{"compound": "InGa3P3Sb", "space_group": "P3m1", "system": "(11-20) face, 6.0 Å film", "method": "mBEEF", "ionization potential [eV]": 5.53}
{"compound": "KInSbH", "space_group": "R3m", "method": "hybrid DFT (HSE06)", "theoretical energy band gap [eV]": 1.46}
{"compound": "RbMgSbBr6", "space_group": "P312", "system": "(11-20) face, 3.5 Å film", "method": "SOGGA", "remark": "doubtful: the cell's symmetry or starting geometry may have kept it from a lower structure", "E_vac − E_CBM [eV]": 4.12}
{"compound": "In2Ga2Se3Te", "space_group": "Cm", "system": "neutral Te antisite on the Se site (site 2 of 3), 48-atom cell, from the pure elements", "method": "rVV10", "ΔEf [eV]": 0.56}
{"compound": "La2IrGe", "system": "(100)-oriented slab, about 11 Å thick (on the ordered crystal's own axes)", "method": "vdW-DF3-opt2", "E_vac − EF [eV]": 3.55}
{"compound": "TaRuCu", "space_group": "I4mm", "system": "Pt at the Ru position, 1 in 9", "method": "HSE12s", "near-Fermi-level density of states (DOS, window half-width ≈ 0.4 eV) [states/eV per atom]": 0.321}
{"compound": "YScCS", "space_group": "R3m", "system": "(11-20) face, 8.9 Å film", "method": "hybrid DFT (HSE06)", "theoretical smallest direct gap [eV]": 0.835}
{"compound": "Sr2ZnAl3", "space_group": "Cm", "system": "Ca at the Sr position (site 2 of 2), 1 in 8", "method": "N12", "remark": "doubtful: it includes the strain energy of another functional's geometry", "substitutional energy [eV]": -0.15}
{"compound": "Pd5Ni", "space_group": "P4/mmm", "system": "(110) face, 7.7 Å film", "method": "BEEF-vdW", "E_vac − EF [eV]": 5.25}
{"compound": "Cd2SnSiAs4", "space_group": "I-4", "system": "(100) surface, 9.0 Å film", "method": "hybrid DFT (HSE06)", "E_vac − E_CBM [eV]": 3.97}
{"compound": "ZrMoSi", "space_group": "Pnma", "system": "(010) face, 3.5 Å film", "method": "vdW-DF-C09", "theoretical energy band gap [eV]": 0.00}
{"compound": "Ni2B", "space_group": "Pnma", "system": "(001) face, 12.5 Å film", "method": "DFT (PBEsol)", "E_vac − EF [eV]": 5.00}
{"compound": "LuCuAs2", "space_group": "P4/nmm", "system": "Co substituting for Cu, 1 in 8", "method": "vdW-DF-cx", "remark": "doubtful: it includes the strain energy of another functional's geometry", "substitutional energy [eV]": 0.59}
{"compound": "CaBe2P2", "space_group": "P-3m1", "system": "(11-20) face, 9.3 Å film", "method": "rSCAN", "ionization potential [eV]": 4.26}
{"compound": "Ga2SeS", "system": "I at the Se position in a sheet, 1 in 8", "method": "hybrid DFT (HSE06)", "remark": "doubtful", "ionization potential [eV]": 4.70}
{"compound": "Hg2SeTe", "space_group": "Pmn2_1", "system": "(100) face, 13.4 Å film", "method": "TASK", "ionization potential [eV]": 5.21}
{"compound": "ZrPt2S2Se4", "space_group": "Cm", "system": "2D sheet, 4 layers", "method": "rVV10", "average electron effective mass [m0]": 0.45}
{"compound": "MgV2O4", "space_group": "P3m1", "system": "Sn at the vanadium position (site 6 of 6), 1 in 12", "method": "DFT (LDA)", "near-Fermi-level density of states (DOS, window half-width ≈ 0.4 eV) [states/eV per atom]": 0.655, "spin polarisation of the electronic states near the Fermi level [%]": 47.42, "net spin magnetisation per cell [μB]": 16.71, "maximum local spin moment [μB]": 1.295}
{"compound": "GaAl2N3", "space_group": "I-4m2", "system": "(100) surface, 9.4 Å film", "method": "HISS", "E_vac − E_CBM [eV]": 2.60}
{"compound": "Cu3SbS4", "space_group": "Pmn2_1", "system": "Cd at the Sb position, 1 in 4", "method": "DFT (r2SCAN)", "near-Fermi-level density of states (DOS, window half-width ≈ 0.4 eV) [states/eV per atom]": 0.419}
{"compound": "SrTa2O6", "space_group": "C2/m", "system": "(010) face, 5.8 Å film", "method": "r2SCAN+rVV10", "E_vac − E_CBM [eV]": 2.24}
{"compound": "antifluorite K2ReBr6", "method": "DFT (LDA)", "remark": "not the ground state", "cell volume per atom [Å3/atom]": 28.1, "measured": "volume 31.65 Å³/atom (diffraction)"}
{"compound": "Ca3Ni2Zn2Sb4", "space_group": "P-3m1", "system": "neutral vacancy on the Ni sublattice, 33-atom cell", "method": "HSE12s", "near-Fermi-level density of states (DOS, window half-width ≈ 0.4 eV) [states/eV per atom]": 0.137, "spin polarisation of the electronic states near the Fermi level [%]": -11.35, "net spin magnetisation per cell [μB]": 4.264, "maximum local spin moment [μB]": 0.960}
{"compound": "ScPt2Si2", "space_group": "P4/nmm", "system": "Ta at the Sc position, 1 in 8", "method": "r2SCAN+SOC", "near-Fermi-level density of states (DOS, window half-width ≈ 0.4 eV) [states/eV per atom]": 0.362}
{"compound": "TiSn4S5Se5", "system": "neutral vacancy on the Se sublattice (site 1 of 5) in a sheet, 30-atom cell", "method": "HISS", "theoretical maximum gap around the Fermi energy [eV]": 1.138, "theoretical HOMO-LUMO energy gap ΔEHL [eV]": 1.138}
{"compound": "Bi2Te3", "system": "neutral vacancy on the Te sublattice (site 3 of 3) in a sheet, 30-atom cell", "method": "HSE12", "E_vac − E_CBM [eV]": 3.98}
{"compound": "Cd2HgS2Se", "space_group": "Imm2", "method": "r2SCAN+D3(BJ)", "cell volume per atom [Å3/atom]": 26.3}
{"compound": "MgCrFe2B4", "space_group": "Pmmm", "system": "N substituting for B (3-fold site), 1 in 16", "method": "MACE-MPA-0 (machine-learned potential)", "substitutional energy [eV]": 1.90}
{"compound": "Cs2MnCl6", "space_group": "Fm-3m", "system": "(110) face, 14.3 Å film", "method": "hybrid DFT (HSE06)", "ionization potential [eV]": 7.71}
{"compound": "Hf3Zr2CN4", "space_group": "I4mm", "method": "DFT (PBEsol)", "remark": "without LO-TO splitting", "highest Γ-point phonon frequency [cm^-1]": 584}
{"compound": "CoPdNi", "space_group": "C2/m", "system": "(100) face, 15.9 Å film", "method": "DFT (r2SCAN)", "average nearest-neighbor distance ⟨dNN⟩ [angstrom]": 2.453, "extent of the slab's atomic coordinates along the surface normal [angstrom]": 14.18, "minimum nearest-neighbour distance [angstrom]": 2.289}
{"compound": "InGa5As3Sb3", "space_group": "Pmm2", "system": "neutral vacancy on the Sb sublattice (site 3 of 3), 24-atom cell", "method": "DFT (r2SCAN)", "remark": "doubtful", "net spin magnetisation per cell [μB]": 0.469, "maximum local spin moment [μB]": 0.056}